Computed values

Formula & Space group & Case & Functional & Remark & Result & experimental value \\
\hline
YF$_{3}$ & No. 165 & - & hybrid DFT (HSE06) & - & mean atomic volume 11.5 Å³ per atom & YF3 (Pnma): volume = 11.96 Å³/atom (diffraction) \\
Sc$_{10}$TaGe$_{5}$ & No. 12 & close pair & HISS & doubtful: it includes the strain energy of another functional's geometry & defect pairing energy (negative when pairing is favourable) -0.489 eV & - \\
SnGeIn$_{4}$Te$_{8}$ & No. 10 & - & rev-vdW-DF2 & - & D(E) averaged from about 0.4 eV below to about 0.4 eV above E$_{F}$ 0.345 states/eV per atom; ΔE$_{mix}$ vs. R$\bar{3}$m GeIn$_{2}$Te$_{4}$ and R$\bar{3}$m SnIn$_{2}$Te$_{4}$ 0.365 meV/atom & - \\
PBr5 & Pbcm & (001) surface, 8.4 Å film & WC & - & VBM depth below vacuum 5.65 eV & - \\
ScOCl & No. 59 & sheet, 3 layers & rVV10 & - & VBM depth below vacuum 8.36 eV & - \\
LaCuO$_{3}$ & No. 167 & Hg incorporated on the Cu sublattice, 1 in 8 & PBEsol+DMFT & - & maximum long-time d-shell magnetic moment in the paramagnetic phase 0.130 Bohr magnetons; largest instantaneous d-shell magnetic moment 0.941 Bohr magnetons & - \\
Ruddlesden–Popper Sr$_{3}$Ru$_{2}$O$_{7}$ & No. 68 & Sb incorporated on the Ru sublattice, 1 in 8 & vdW-DF-cx & - & D(E) averaged from about 0.4 eV below to about 0.4 eV above E$_{F}$ 0.451 states/eV per atom; spin polarization ratio near the Fermi energy -18.52 %; net μ$_{spin}$ per cell 10.15 Bohr magnetons; maximum site-projected spin moment 1.022 Bohr magnetons & - \\
TaNbMo5P7 & P3m1 & neutral Mo vacancy (site 2 of 5), 42-atom cell, from the pure elements & hybrid DFT (HSE06) & doubtful: it includes the strain energy of another functional's geometry & energy of formation 3.08 eV & - \\
InBi3Te4 & I4/mmm & (100) surface, 9.6 Å film & HSE03 & - & WF 4.23 eV & - \\
Ba2SrB2O6 & R-3m & Si substituting for B, 1 in 8 & hybrid DFT (HSE06) & - & calculated maximum gap around the Fermi energy 2.474 eV; calculated HOMO-LUMO gap 2.474 eV; net μ$_{spin}$ per cell 1 Bohr magnetons; maximum site-projected spin moment 0.072 Bohr magnetons & - \\
In4Ga3AlSb8 & Cm & neutral In-on-Ga antisite (site 2 of 3), 32-atom cell & DFT (r2SCAN) & - & calculated HOMO-LUMO gap 0.042 eV & - \\
MoSeTe & - & sheet & DFT (r2SCAN) & - & CBM depth below vacuum 3.89 eV & - \\
Mg4MnPd5 & P4/mmm & - & r2SCAN+rVV10 & not the ground state & calculated electronic band gap 0.00 eV & - \\
CsAuC$_{2}$ & No. 123 & - & DFT-PBEsol & - & formation energy per atom 0.24 eV/atom & - \\
Pd$_{3}$Ag & No. 65 & Cd incorporated on the Pd sublattice (next to 4 Ag and 8 Pd), 1 in 27 & DFT-PBEsol & - & substitution energy -1.01 eV & - \\
Co$_{2}$HfSi$_{2}$ & No. 139 & Sb incorporated on the Co sublattice, 1 in 10 & hybrid DFT (HSE06) & - & D(E) averaged from about 0.4 eV below to about 0.4 eV above E$_{F}$ 0.339 states/eV per atom & - \\
SrYAuSe3 & P21/m & - & optB88-vdW & - & directionally averaged hole effective mass (harmonic mean) 0.384 m₀ & - \\
KAgCO3 & Ibca & S substituting for O (4-fold site), 1 in 12 & DFT (LDA) & doubtful: it includes the strain energy of another functional's geometry & substitution energy 2.61 eV & - \\
NbVN$_{2}$(100) surface & No. 44 & 4.3 Å film & DFT (r2SCAN) & doubtful: it includes the strain energy of another functional's geometry & surface formation energy 3.24 J/m^2 & - \\
Cd$_{7}$HgS$_{7}$Se & No. 160 & neutral Cu interstitial, 48-atom cell, from the pure elements & hybrid DFT (HSE06) & doubtful: it includes the strain energy of another functional's geometry & energy of formation 1.71 eV & - \\
KMnCO3F & P-6c2 & - & DFT (r2SCAN) & not the ground state & maximum site-projected spin moment 4.369 Bohr magnetons & - \\
Nb$_{3}$Rh$_{7}$(100) surface & No. 12 & 13.7 Å film & r2SCAN+D3(BJ)-ATM & - & D(E) averaged from about 0.2 eV below to about 0.2 eV above E$_{F}$ 0.680 states/eV per atom & - \\
Ti3VC3 & Cmcm & (001) surface, 8.6 Å film & DFT (LDA) & - & D(E) averaged from about 0.2 eV below to about 0.2 eV above E$_{F}$ 0.472 states/eV per atom & - \\
YNbAsO & P4/nmm & (100) surface, 5.9 Å film & DFT (r2SCAN) & - & WF 3.65 eV & - \\
TiSb$_{3}$P & No. 6 & - & SevenNet-0 (machine-learned potential) & - & mean atomic volume 23.6 Å³ per atom & - \\
YGaI$_{4}$ & No. 12 & - & DFT (r2SCAN) & doubtful & electron effective mass 0.90 m₀ & - \\
CoNi$_{2}$Zn(100) surface & No. 139 & 7.1 Å film & DFT-PBEsol & doubtful & spin polarization ratio near the Fermi energy -73.60 % & - \\
TiTa$_{2}$Mo & No. 71 & Sn incorporated on the Ta sublattice, 1 in 18 & hybrid DFT (HSE06) & - & D(E) averaged from about 0.4 eV below to about 0.4 eV above E$_{F}$ 0.814 states/eV per atom & - \\
In$_{10}$Sn$_{4}$Bi & No. 87 & neutral native Bi interstitial, 30-atom cell & DFT-PBEsol & - & maximum atomic displacement in the host lattice 2.806 angstrom & - \\
RbAuC$_{2}$(110) surface & No. 123 & 12.6 Å film & DFT-PBEsol & - & CBM depth below vacuum 2.87 eV & - \\
MgSc$_{2}$Ge$_{2}$(100) surface & No. 127 & 13.9 Å film & DFT-PBEsol & - & WF 3.34 eV & - \\
V5S8 & C2/m & Re substituting for S (site 1 of 3), 1 in 16 & r2SCAN+D3(BJ) & doubtful: it includes the strain energy of another functional's geometry & substitution energy 4.36 eV & - \\